{"formula": "beta-indium(II) selenide", "case": "-2% uniaxial strain along [0001]", "lab value": "InSe (P63/mmc): band gap 1.34 eV (as the energy of the lowest free exciton, at 17 K, by optical absorption, on a single crystal)", "xc": "GW (G0W0 from HSE06)", "theoretical smallest direct gap [eV]": 1.371}
{"formula": "VHf2Se6", "sg": "C2/m", "xc": "r2SCAN+D3(BJ)", "net moment [μB per atom]": 0.13}
{"formula": "AlGa2Co6", "sg": "C2/m", "xc": "DFT-r2SCAN", "density of states within about 0.2 eV of the Fermi level [states/eV per atom]": 0.620, "spin polarisation near the Fermi level [%]": -56.87, "largest spin moment on one atom [μB]": 1.730}
{"formula": "CoIrZr2", "sg": "R-3m", "xc": "MACE-MPA-0 (machine-learned potential)", "volume [Å³ per atom]": 17.5}
{"formula": "PbGe3C2", "sg": "P3m1", "case": "-2.25% biaxial strain in the (11-20) plane", "xc": "CHGNet 0.3.0 (machine-learned potential)", "remark": "doubtful: it relaxed to a cell whose proportions differ from the given one's by over 8%", "volume [Å³ per atom]": 18.2}
{"formula": "cesium hexabromoplatinate(IV) (Cs2PtBr6)", "sg": "Fm-3m", "case": "on the lattice of Cs2NpBr6", "lab value": "unstrained Cs2PtBr6 (Fm-3m): optical gap 1.88 eV (powder)", "xc": "PBEsol+SOC", "theoretical band gap [eV]": 1.40}
{"formula": "α-PbO2-type germanium oxide", "case": "-3% biaxial strain in the (010) plane, other dimensions held", "xc": "DFT-PBEsol", "energy relative to the unstrained cell [meV/atom]": 33.23, "mean in-plane stress, positive in tension [GPa]": -19.88}
{"formula": "Cu4Ni3Co", "sg": "P4mm", "xc": "EAM (force field)", "remark": "without LO-TO splitting", "top optical phonon [cm⁻¹]": 301}
{"formula": "Pb7S3SeTe3", "sg": "R3m", "xc": "DFT (LDA)", "theoretical band gap [eV]": 0.38}
{"formula": "Ni2PtCo6", "sg": "P-3m1", "xc": "DFT-HSE06", "theoretical band gap [eV]": 0.00}
{"formula": "ZrS3", "sg": "Cmcm", "lab value": "ZrS3 (P21/m): hole mass 0.87 m_e (along b, nano-ARPES)", "xc": "DFT (LDA)", "hole mass (harmonic mean over directions) [m_e]": 1.053}
{"formula": "Al3Sc2BN6", "sg": "R3", "xc": "PET-OMat-S (machine-learned potential)", "bulk modulus [GPa]": 179}
{"formula": "NiLaLiSi", "sg": "F-43m", "xc": "DFT-HSE06", "volume [Å³ per atom]": 17.0}
{"formula": "Mg4SnSiO8", "sg": "P3m1", "case": "-2% uniaxial strain along [1-100]", "xc": "PET-OMAD-S (machine-learned potential)", "volume [Å³ per atom]": 11.2}
{"formula": "Sn2TaS2Se4", "sg": "Cm", "xc": "HSE06+D3(BJ)", "volume [Å³ per atom]": 23.5}
{"formula": "RuTaO4", "sg": "P2/c", "xc": "DFT-r2SCAN", "theoretical band gap [eV]": 0.00}
{"formula": "HgZnBeSe3", "sg": "Cm", "xc": "TM", "mean electron mass [electron masses]": 0.12}
{"formula": "Hf2Co6B", "sg": "Fm-3m", "xc": "DFT-r2SCAN", "theoretical band gap [eV]": 0.00}
{"formula": "Sc6AlGaO", "sg": "I-4m2", "xc": "optB88-vdW", "density of states within about 0.4 eV of the Fermi level [states/eV per atom]": 1.011}
{"formula": "BiSb3S3Te3", "sg": "Imm2", "case": "at 2 GPa", "xc": "DFT-HSE06", "density of states within about 0.2 eV of the Fermi level [states/eV per atom]": 0.390}
{"formula": "PdNiY2As2", "sg": "Pmc2_1", "case": "-0.8% uniaxial strain along [010]", "xc": "DFT-HSE06", "theoretical band gap [eV]": 0.00}
{"formula": "TiHfGe2O8", "sg": "I-4", "case": "-1.6% biaxial strain in the (001) plane", "xc": "PET-MAD-S 1.6 (machine-learned potential)", "energy relative to the unstrained cell [meV/atom]": 8.223, "mean in-plane stress, positive in tension [GPa]": -8.452}
{"formula": "MoNbBa2O6", "sg": "Fm-3m", "xc": "MACE-MPA-0 (machine-learned potential)", "remark": "not the ground state", "shear modulus (Hill average) [GPa]": 69.63, "Young's modulus (Hill average) [GPa]": 179.9, "elastic constant C11 [GPa]": 255.0, "elastic constant C12 [GPa]": 88.78, "elastic constant C44 [GPa]": 61.85, "Poisson's ratio (Hill average)": 0.292}
{"formula": "HfPdNiAl", "sg": "P-6m2", "xc": "DFT-PBEsol", "volume [Å³ per atom]": 15.3}